Simulation summary

When undoped InPS4 (I-4) is measured, the band gap is 3.44 eV. At the PBEsol level, an As$_{\mathrm{S}}$ center (site 1 of 2) in InPS$_{4}$ (C2) (12.5% As doping, +0.75% biaxial strain in the (100) plane) shows a calculated largest gap near E$_{F}$ of 1.061 eV and a calculated HOMO-LUMO gap of 0.405 eV. At the HSE06 level, V substituting for W in a sheet of WS2 (under +0.5% of biaxial strain in its plane, 14.3% V) shows a calculated largest gap near E$_{F}$ of 1.157 eV, a calculated HOMO-LUMO gap of 0.351 eV, a net spin magnetization integrated over the cell of 1.002 μB and a largest local magnetic moment (spin contribution) of 0.744 μB. At the PBE0@PBE level, caustic soda (Pbcm) shows a calculated largest gap near E$_{F}$ of 6.057 eV and a calculated HOMO-LUMO gap of 6.057 eV. In experiments on CdTe (phase not stated), the band gap is 1.5 eV (unstressed). According to PBE0@PBE, cadmium(II) telluride (P3m1) has a calculated largest gap near E$_{F}$ of 2.326 eV and a calculated HOMO-LUMO gap of 2.326 eV. According to HSE06, a P$_{\mathrm{O}}$ center (next to 2 Si and 1 Ti) in TiGeSi$_{2}$O$_{8}$ (Immm) (1 out of 24) has a calculated largest gap near E$_{F}$ of 1.063 eV, a calculated HOMO-LUMO gap of 1.063 eV, a net spin magnetization integrated over the cell of 1.003 μB and a largest local magnetic moment (spin contribution) of 0.394 μB. Experimentally, undoped Ga2O3 (β, C2/m) has a band gap of 4.6 eV. At the PBEsol level, a N$_{\mathrm{O}}$ center (site 3 of 3) in β-gallia (C2/m) (1 out of 18) shows a calculated largest gap near E$_{F}$ of 1.107 eV and a calculated HOMO-LUMO gap of 1.107 eV. At the PBEsol level, a V$_{\mathrm{W}}^{×}$ center in a sheet of WMo$_{2}$S$_{6}$ (simulation box of 36 atoms) shows a calculated largest gap near E$_{F}$ of 0.820 eV and a calculated HOMO-LUMO gap of 0.111 eV. At the HSE06@PBE level, a V$_{\mathrm{O}}^{×}$ center in antifluorite potassium monoxide (simulation box of 48 atoms) shows a calculated largest gap near E$_{F}$ of 2.345 eV and a calculated HOMO-LUMO gap of 1.210 eV. At the PW91 level, In substituting for Zn in MgZnSiO4 (I212121) (1 in 4) shows a calculated largest gap near E$_{F}$ of 2.582 eV and a calculated HOMO-LUMO gap of 0.000 eV. At the TPSS level, a Sn$_{\mathrm{Hf}}^{×}$ center in HfSnO$_{4}$ (Cmmm) (simulation box of 24 atoms) shows a calculated largest gap near E$_{F}$ of 2.081 eV and a calculated HOMO-LUMO gap of 2.081 eV. At the B3LYP level, Mg3ZnO4 (Pm-3m) shows a calculated largest gap near E$_{F}$ of 4.585 eV and a calculated HOMO-LUMO gap of 4.585 eV. At the r2SCAN level, Ti substituting for Al in YInAlN3 (P3m1) (1 in 9) shows a calculated largest gap near E$_{F}$ of 1.160 eV and a calculated HOMO-LUMO gap of 0.442 eV. At the HSE06@PBE level, PbCdBr$_{4}$ (P2/m) shows a calculated largest gap near E$_{F}$ of 3.543 eV and a calculated HOMO-LUMO gap of 3.543 eV. According to mBJ, CdSnSi$_{2}$O$_{6}$ (C2/c) has a calculated largest gap near E$_{F}$ of 4.258 eV and a calculated HOMO-LUMO gap of 4.258 eV. Measurements on undoped AlAs (F-43m) find a band gap of 2.16 eV. At the LDA level, a V$_{\mathrm{As}}^{×}$ center in wurtzite aluminium arsenide (P6$_{3}$mc) (simulation box of 36 atoms) shows a calculated largest gap near E$_{F}$ of 0.698 eV and a calculated HOMO-LUMO gap of 0.000 eV. Measurements on undoped AlSb (F-43m) find a band gap of 1.63 eV (300 K, bulk). According to HSE06+D3(BJ), a Sn$_{\mathrm{Al}}$ center in aluminium antimonide (P3m1) (1 out of 18) (remark: doubtful: the step to a band edge, which was taken from another method's bands, may not hold here) has a calculated largest gap near E$_{F}$ of 0.671 eV and a calculated HOMO-LUMO gap of 0.000 eV.